formula	space group	system	method	remark	result	observed
SnSiGe2	I-42d	(110) surface, 6.2 Å film, hydrogen-capped	HSE06@PBE	-	computed smallest direct gap 2.033 eV	-
Si3CGe2	P3m1	(11-20) surface, 9.1 Å film	PBE	-	electron work function 4.49 eV	-
GaAl5AsP5	Pmm2	-	PET-OMAD-S (machine-learned potential)	-	Hill-averaged shear modulus G_H 41.43 GPa; VRH Young's modulus 105.8 GPa; highest phonon frequency at q = 0 for the cell used in the calculation 446.6 cm-1; formation energy referenced to the Pmm2 phases of GaAl5As6 and GaAl5P6 3.600 meV atom⁻¹	-
ordered Sc0.5In0.5N	P3m1, trigonal	neutral Sc-on-In antisite defect (ScIn), 36-atom cell	PBEsol	-	average displacement of first-nearest-neighbor atoms away from the defect site -0.064 Å; maximum atomic displacement in the host lattice 0.122 Å	-
InGa2AsSb2	P3m1	(11-20) surface, 8.8 Å film	r²SCAN	-	ionization potential (IP) 4.92 eV	-
CdPtY(1 1 0)	I4mm, tetragonal	5.2 Å film	PBEsol	-	γ_surf 0.98 J/m2	-
TaTiAl8	P2/m	(110) surface, 10.2 Å film	r²SCAN	-	electronic DOS in a window of about ±0.2 eV centered on the Fermi energy 0.616 states/eV per atom	-
IrMn3(10-10)	P63/mmc, hexagonal	8.8 Å film	LDA	doubtful: it includes the strain energy of another functional's geometry	γ_surf 3.67 J/m2	-
Ta2Zr3C5(1 0 0)	R-3m, rhombohedral	11.2 Å film	PBE	-	γ_surf 4.02 J/m2	-
AlGa4PAs4	P1, triclinic	neutral missing As atom (VAs) (site 3 of 4), 30-atom cell, from the pure elements	r²SCAN	doubtful: it includes the strain energy of another functional's geometry	formation energy 3.77 eV	-
BaFeO3	Pm-3m	-	MACE-MPA-0 (machine-learned potential)	-	bulk elastic modulus 132 GPa	bulk modulus = 120 GPa (powder X-ray diffraction in a diamond-anvil cell to 50 GPa)
TaNbAsP	Imm2	(010) surface, 6.8 Å film	r²SCAN	-	electronic DOS in a window of about ±0.2 eV centered on the Fermi energy 0.564 states/eV per atom	-